DFT results

crystal & space group & case & experiment & theory & remark & computed minimum vertical band gap [eV] \\
\hline
Sn$_2$GeSi$_7$ & Imm2, #44 & +4.5% [001]/[100] shear strain & - & r2SCAN & doubtful: the gap is so narrow that the bands may be crossed or inverted & 0.140 \\
β-trisilicon tetranitride & - & 10 GPa & Si3N4 (γ, spinel, Fd-3m) at ambient pressure: band gap 5.05 eV & rSCAN & - & 5.361 \\
KPO$_3$ (potassium metaphosphate) & R3m, #160 & 2 GPa & - & PBEsol & - & 3.313 \\
MgZnO$_2$ & Pmn2$_1$, #31 & (001) in-plane biaxial strain of +2% & MgZnO2 (alloy, P63mc): band gap 4.5 eV (film) & HSE06@PBE & - & 3.663 \\
In$_6$GaAlN$_8$ & P3m1, #156 & - & - & PBE & - & 0.481 \\
Li6PAs & P-6m2 & +4.5% biaxial strain in the (10-10) plane, other dimensions held & - & GW (G0W0 from PBE) & - & 2.245 \\
Mg$_2$Zn$_5$O$_7$ & R3m, #160 & - & - & mBJ & - & 2.879 \\
double perovskite barium magnesium tungstate & - & uniaxial strain ε = -4.5% along [001] & - & PBE0@PBE & - & 5.410 \\
YScInN$_3$ & P3m1, #156 & - & - & PBE & - & 2.042 \\
SiC & P63/mmc & - & SiC (3C, F-43m): smallest direct gap 6.0 eV (298 K) & GFN1-xTB (tight binding) & - & 4.149 \\
corundum-type gallium sesquioxide & - & - & smallest direct gap 5.32 eV (corundum) & PBEsol & - & 3.005 \\
SrTiO$_3$ (strontium titanium trioxide) & I4/mcm, #140 & fixed SrSnO$_3$ cell & unstrained SrTiO3 (perovskite, I4/mcm): band gap 3.26 eV (single crystal, 3 K, optical absorption) & AM05 & - & 1.642 \\
LaAgOS (lanthanum silver oxysulfide) & P3m1, #156 & uniaxial strain ε = +1.2% along [1$\bar{1}$00] & - & PBE & - & 0.304 \\
LaBiAl$_2$O$_6$ & P4/mmm, #123 & - & - & r2SCAN & - & 3.583 \\
B1 rubidium chloride & - & - & band gap 8.2 eV (NaCl type) & PBE & - & 4.753 \\
Li2O & Pn-3m & - & - & LDA & - & 3.208 \\
ScGaAlN$_3$ & P3m1, #156 & +1.8% [1$\bar{1}$00]/[11$\bar{2}$0] shear strain & - & HSE06 & - & 3.183 \\
ScInN2 & R-3m & - & - & optB88-vdW & - & 2.359 \\
zinc-blende ZnTe & - & - & band gap 2.2 eV (sphalerite) & HSE06 & - & 1.837 \\
Cu2InAlSe4 & I-4 & -1.5% uniaxial strain along [100] & - & PBE & - & 0.315 \\
cubic barium metatitanate & Pm$\bar{3}$m, #221 & (001) in-plane biaxial strain of +2.4% & unstrained BaTiO3 (Pm-3m): band gap 3.41 eV (thermal gap from high-temperature equilibrium conductivity (above 600 C), conductivity minimum vs PO2) & PW91 & - & 1.774 \\
Zn$_2$HfTiO$_6$ & C2/m, #12 & - & - & PBE0 & - & 4.930 \\
B2 caesium bromide & - & - & band gap 7.18 eV & GW (G0W0 from PBE) & - & 6.667 \\
Mg3HgSe4 & Pm & on the lattice of Cd3HgSe4 & - & PBEsol & - & 0.980 \\